First-principles data

formula & space group & system & method & remark & result & expt. \\
\hline
Hg$_4$InFeO$_7$ & P6$_3$/mmc, No. 194 & - & PBE+U & - & formation energy -0.96 eV/atom & - \\
Pb2F2ClBr & P4mm & +1.5% uniaxial strain along [100] & DFT (r2SCAN) & - & mean electronic relative permittivity 4.440; long-wavelength refractive index (mean over directions) 2.107 & - \\
L12 Pt$_3$Ga & - & - & SevenNet-l3i5 (machine-learned potential) & - & longitudinal speed of sound in a polycrystal 4.102 km/s; transverse speed of sound in a polycrystal 1.854 km/s; elastic Debye temperature 250.4 K & - \\
MgGeSi$_2$N$_4$ & I-4, No. 82 & at p = 8 GPa & CHGNet 0.3.0 (machine-learned potential) & - & volume 10.8 Å³/atom & - \\
Fe$_3$Co$_2$Ni & P-3m1, No. 164 & - & EAM (force field) & without LO-TO splitting & highest zone-center phonon frequency 286 cm-1 & - \\
MgCd2ZnO4 & Pmmm & at 3 GPa & DFT (r2SCAN) & - & volume 11.4 Å³/atom & - \\
La$_2$ScAlO$_6$ & P4/mmm, No. 123 & - & MACE-MPA-0 (machine-learned potential) & without LO-TO splitting & highest zone-center phonon frequency 727 cm-1 & - \\
Hf$_2$ZrTiN$_4$Br$_4$ & - & two-dimensional crystal, biaxially strained in plane by +0.75% & DFT (LDA) & doubtful & electron affinity 5.32 eV & - \\
MnFe$_2$Ni$_9$ & P4/mmm, No. 123 & +0.75% biaxial strain parallel to (001) & DFT-PBEsol & - & density of states within about 0.4 eV of the Fermi level 0.847 states/eV per atom; spin polarisation near the Fermi level -34.64 %; largest spin moment on one atom 3.238 μB; energy relative to the unstrained cell 0.994 meV/atom; mean in-plane stress, positive in tension 1.971 GPa & - \\
Cu$_2$O & Pn-3m, No. 224 & - & rVV10 & - & volume 13.4 Å³/atom & volume = 12.97 Å³/atom (diffraction) \\
ScIn2GaO6 & R3 & +2% biaxial strain in the (0001) plane & MACE-MPA-0 (machine-learned potential) & - & volume 12.4 Å³/atom & - \\
wurtzite MgTe & - & - & optB88-vdW & - & lowest optical phonon at the zone centre (negative if imaginary) 50.33 cm⁻¹ & - \\
TiCo$_2$Hg & Fm-3m, No. 225 & - & DFT-PBE & without LO-TO splitting & highest zone-center phonon frequency 219 cm-1 & - \\
ZrPdSn & F-43m & - & hybrid DFT (HSE06) & - & calculated smallest direct gap 1.435 eV & - \\
Bi$_2$RuFeO$_6$ & R3, No. 146 & - & DFT-PBE & - & density of states within about 0.2 eV of the Fermi level 0.614 states/eV per atom; spin polarisation near the Fermi level 36.52 %; largest spin moment on one atom 3.437 μB & - \\
RhIrO$_4$ & Cmmm, No. 65 & at p = 16 GPa & DFT (r2SCAN) & - & density of states within about 0.2 eV of the Fermi level 0.466 states/eV per atom & - \\